First-principles data

- Sr2SnZrO6 (I4/m), on the lattice of Sr2SnTiO6: DFT-PBEsol static permittivity 19.3
- AgBiF4 (R-3m), on the lattice of NaBiF4: DFT (LDA) static permittivity 14.4
- PbF2 (Fm-3m), -1.5% biaxial strain in the (111) plane: DFT-PBEsol static permittivity 26.5 [measured: unstrained PbF2 (cubic, Fm-3m): static permittivity = 29.3 (temperature doubtful, printed as about 20 K)]
- B2NP (R3m): DFT-PBE static permittivity 9.7
- wurtzite CdS (P63mc), -1% uniaxial strain along [11-20]: DFT-PBEsol (remark: doubtful) static permittivity 9.6 [measured: unstrained CdS (P63mc): static permittivity = 9.3]
- cubic La2O3, +2.4% biaxial strain in the (111) plane: DFT-r2SCAN static permittivity 19.0 [measured: La2O3 (Ia-3): static permittivity = 17 (film, electrical measurement)]
- α-TeO2: DFT-PBEsol static permittivity 26.2 [measured: static permittivity = 23.4 (single crystal, 298 K)]
- Na5Cl4Br (R-3m): DFT-PBEsol static permittivity 6.1